Computed values

| formula | space group | experimental value | theory | average volume per atom [Å³ per atom] |
|---|---|---|---|---|
| NiZn$_{3}$S$_{5}$ | Cmc2$_{1}$ | - | r2SCAN+rVV10 | 18.1 |
| Sc2GaO4 | C2/m | - | r²SCAN | 12.6 |
| P$_{3}$O$_{7}$ | Pnma | - | r²SCAN | 12.5 |
| Tl$_{3}$Co$_{4}$Lu$_{3}$ | Cmmm | - | r²SCAN | 19.5 |
| Sn$_{4}$Pd$_{15}$Y | P4/mmm | - | r²SCAN | 16.3 |
| GaMn$_{4}$V$_{3}$ | R$\bar{3}$m | - | r²SCAN | 13.6 |
| IrSnO$_{4}$ | I4$_{1}$md | - | r2SCAN+rVV10 | 11.3 |
| AgMo$_{6}$C | R$\bar{3}$m | - | r²SCAN | 15.1 |
| W$_{3}$Ti | Immm | - | r²SCAN | 15.8 |
| Ga$_{2}$Sr | P6/mmm | - | r²SCAN | 25.6 |
| ZrV2O5 | C2/c | - | r2SCAN+U | 11.1 |
| InNiO$_{3}$ | P4/mbm | - | r2SCAN+U | 10.2 |
| AlPO$_{4}$ | P2$_{1}$ | AlPO4 (P3121): volume 12.86 Å³/atom (diffraction) | r²SCAN | 13.7 |
| PtYGe | I4$_{1}$md | - | r²SCAN | 20.9 |
| Mn$_{3}$MgGe$_{2}$ | P4mm | - | r²SCAN | 16.8 |
| Os$_{3}$Ti$_{4}$CrSr$_{6}$K$_{2}$O$_{24}$ | R$\bar{3}$m | - | r2SCAN+U | 12.0 |